Computed values

## MnCuAs (space group Pnma)
r2SCAN results
mass density: 7.06 g/cm³
cohesive energy per atom: 3.58 eV per atom

## cubic perovskite caesium lead fluoride
r2SCAN results
G-modulus: 18 GPa
tensile modulus: 48 GPa

## Nb₃WB₄ (space group Amm2, #38)
r2SCAN results
ΔEf: -0.7 eV per atom

## La2Ni2In (space group Cmmm)
PBE results
ΔEf: -0.5 eV per atom

## Mg2ZnCdSe4 on GaInAs2 at +0.9% strain, cation first
PBEsol results
magnitude of ε_barrier: 0.494 %

## La₂Ni₃ (space group Cmce, #64)
r2SCAN results
volume per atom: 19 Å3/atom
measured: volume = 19.68 Å³/atom (diffraction)

## AgInSn₂S₆ (space group C2/m, #12)
PBEsol results
mass density: 4.81 g/cm³

## MgHfPd (space group P4/nmm, #129)
r2SCAN results
ΔEf: -0.5 eV per atom

## Ta₃WB₄(010) (space group Amm2, #38)
learned potential, on a structure that it relaxed and DFT didn't results
energy of adsorption of OH from a machine-learning force field (MLFF) at the MLFF-relaxed geometry: -2.17 eV

## TmCuS2 (space group P2/m), (001) surface
r2SCAN results
surface energy: 0.4 J/m^2

## HfN on 2.1 nm HfO2 and 0.5 nm SiO2, oxygen plane with 2 C and 1 N, second plane with 3 C and 1 vacant
PBEsol interface line-up with HSE06 oxide band edges results
effective work function (EWF): 4.08 eV

## crystal of GaAs with zinc doping of 10^20.2 per cm³, thermally annealed at 500 °C following 700 °C growth at anion share 0.8 under hydrogen at 10^−2 bar
VASP (PBEsol) results
common logarithm of the number of holes per cubic centimeter: 20.20
acceptor ionisation energy: 0.0212 eV
log10 of the compensating charge concentration in cm⁻³: 15.82
μ − μ_sat: -0.284 eV

## SrAgSb (space group P4/nmm, #129)
r2SCAN+rVV10 results
ΔEf: -0.8 eV per atom

## BaPtSn3 (space group I4mm)
r2SCAN results
mass density: 8.42 g/cm³
energy relative to competing phases: -64 meV atom⁻¹
cohesive energy per atom: 4.23 eV per atom
density of states at the Fermi level: 0.34 per eV per atom

## LaRhGe (space group P4/nmm, #129)
r2SCAN+rVV10 results
magnetization M: 0.0 Bohr magnetons per atom

## PbZrSi₂O₈ (space group C2/m, #12)
HSE06 results
calculated band gap: 3.0 eV